Computed values

| formula | space group | system | observed | functional | calculated Eg [eV] |
|---|---|---|---|---|---|
| GaIn₃P₄ | I-42m | - | In0.75Ga0.25P (P63mc): band gap 1.6 eV (nanostructure, 10 K, photoluminescence assigned to band-to-band emission) | r2SCAN+rVV10 | 1.3 |
| x-Ca2SiO4 | P21/c | - | - | r2SCAN | 5.0 |
| α-Hf2O(PO4)2 | C2/m | - | - | HSE06 | 6.8 |
| HgO₄W | C2/c | - | - | HSE06 | 3.9 |
| Ba₂₄LuO₃₆Sr₁₁ | Pmmm | non-spin-polarized | - | r2SCAN0 | 0.0 |
| pseudowollastonite-type SrGeO3 | C2/c | - | band gap 5.2 eV (optical transmission) | HSE06 | 5.3 |
| Ba₃Mg₈NaO₃₂P₈ | P-1 | - | - | r2SCAN0 | 0.0 |
| La2GdO3 | P-3m1 | - | - | HSE06 | 0.0 |